First-principles data

## cubic SrTiO3 (Pm-3m), -1.6% uniaxial strain along [111]
PBEsol results
remark: without LO-TO splitting
highest zone-center phonon: 548 cm-1
lab value: unstrained SrTiO3 (cubic perovskite, Pm-3m): highest zone-centre phonon = 546 cm⁻¹ (earlier experimental reports)

## cubic dirubidium hexafluoromanganate
PBEsol results
largest spin moment on one atom: 2.692 μB

## alpha-Sn (Fd-3m)
GFN1-xTB (tight binding) results
volume: 34.4 Å³/atom
lab value: volume = 34.19 Å³/atom (diffraction)

## Rb2GeSe3 (C2/m)
LDA results
hole mass (harmonic mean over directions): 1.407 m_e

## ordered HfSe1.75Te0.25 (#8)
optB88-vdW results
volume: 26.6 Å³/atom

## Co5Pt3Pd2 intermetallic (#10), without spin polarization
LDA (VWN) results
density of states within about 0.4 eV of the Fermi level: 2.153 states/eV per atom

## lead vanadium telluride (Pb2V2Te5) (#164)
PBE results
magnetic moment: 0.46 μB/atom

## PtCoAl intermetallic (#156)
r2SCAN+rVV10 results
theoretical band gap: 0.00 eV

## ordered Sn0.5Ge0.5Sb2Te4, freestanding sheet, under an in-plane biaxial strain of +2%
HSE06 results
theoretical band gap: 0.61 eV

## beta-NiZn (#221)
PBEsol results
density of states within about 0.2 eV of the Fermi level: 0.582 states/eV per atom
mean Fermi velocity: 4.773 10⁵ m/s
elastic constant C11: 163.5 GPa
elastic constant C12: 175.2 GPa
elastic constant C44: 122.7 GPa

## V6PtPd (P4/mmm), +1% biaxial strain in the (001) plane
PBE results
strain normal to the (001) plane: -1.425 %

## In2Ga4ScAlSe12 (#1), (010)-plane biaxial strain: -1.5%
PBEsol results
hole mass (harmonic mean over directions): 0.854 m_e
energy relative to the unstrained cell: 1.692 meV/atom
mean in-plane stress, positive in tension: -0.758 GPa

## AuCu3Sn4 intermetallic (#5), (001)-plane biaxial strain: -0.5%
r2SCAN results
volume: 19.6 Å³/atom

## magnesium cadmium sulfide (MgCd2S3) (#186), (10-10)-plane biaxial strain: -1%
PBE results
electron effective mass: 0.18 m_e

## cobalt indium antimonide (Co2InSb) (#4), under uniaxial strain of +1.5% in the [001] direction
r2SCAN results
volume: 15.5 Å³/atom

## IrCo3 intermetallic (#221)
PBE results
remark: doubtful
mean Fermi velocity: 2.858 10⁵ m/s

## BaCoSO (#63), under uniaxial strain of +2.25% in the [010] direction
PBEsol results
volume: 18.4 Å³/atom

## Ge3Si3N8 (P-6), +1.6% biaxial strain in the (0001) plane
PBEsol results
remark: doubtful
hole mass (harmonic mean over directions): 2.402 m_e

## scandium barium bismuth oxide (ScBa2BiO6) (#123), (001)-plane biaxial strain: +4.5%
PBEsol results
lattice constant a: 4.400 Å
lattice constant c: 8.211 Å
density: 6.525 g/cm³
mean distance to the nearest neighbour: 2.277 Å
shortest distance from O to its first shell of neighbours: 2.042 Å
longest distance from O to its first shell of neighbours: 2.200 Å

## ordered In0.5Ga1.5O3 (#148), R-3 configuration, 12% heteroatomic pairs
PBE+D3 results
remark: doubtful: it includes the strain energy of another functional's geometry
energy relative to the R3 order: 2.263 meV/atom

## ordered LiTa0.5Nb0.5O3 (#148), +2.4% strain along [1-100], no Poisson relaxation
MACE-MPA-0 (machine-learned potential) results
energy relative to the unstrained cell: 5.094 meV/atom
uniaxial stress, positive in tension: 6.039 GPa

## titanium tin selenide (TiSn2Se6), freestanding sheet, uniaxial ε = +1.5% along the shortest lattice translation
PBEsol results
work function: 5.74 eV

## ordered Ge0.625Si0.375 (#156), under uniaxial strain of -2.4% in the [11-20] direction
LDA results
volume: 20.6 Å³/atom

## scandium titanium indium carbide (ScTiInC) (#187), under +3.6% shear between [0001] and [11-20]
PET-OMat-S (machine-learned potential) results
energy relative to the unstrained cell: 3.531 meV/atom
shear stress: 1.848 GPa

## AlBN2 (#12)
LDA results
volume: 10.4 Å³/atom

## WTaSe3Te (#156), (0001)-plane biaxial strain: -1.2%
rev-vdW-DF2 results
lattice constant a: 3.392 Å
lattice constant c: 13.26 Å
density: 9.165 g/cm³
mean distance to the nearest neighbour: 2.602 Å
shortest distance from Se to its first shell of neighbours: 2.553 Å
longest distance from Se to its first shell of neighbours: 2.596 Å

## In2Te3 (indium sesquitelluride) (#71)
PET-OMat-S (machine-learned potential) results
remark: doubtful: it includes the strain energy of another functional's geometry
energy relative to the R-3m structure: 4.23 meV/atom

## PbHg5SeTe5 (P3m1)
PBE results
formation energy: -0.16 eV/atom

## Ti8CN7 (#65), biaxially strained by +3% in the (001) plane, cell otherwise fixed
r2SCAN results
density of states within about 0.4 eV of the Fermi level: 0.421 states/eV per atom
energy relative to the unstrained cell: 34.89 meV/atom
mean in-plane stress, positive in tension: 18.25 GPa

## BVCSi (#160)
PBE+D3(BJ) results
density of states within about 0.2 eV of the Fermi level: 0.428 states/eV per atom
mean Fermi velocity: 3.462 10⁵ m/s

## Mg2YCAs (#99)
PET-OMAD-S (machine-learned potential) results
lowest optical phonon at the zone centre (negative if imaginary): 67.29 cm⁻¹

## platinum cobalt nickel boride (PtCoNi2B2) (#42), lattice parameters set to FeCoNi2B2 values
WC results
magnetic moment: 0.13 μB/atom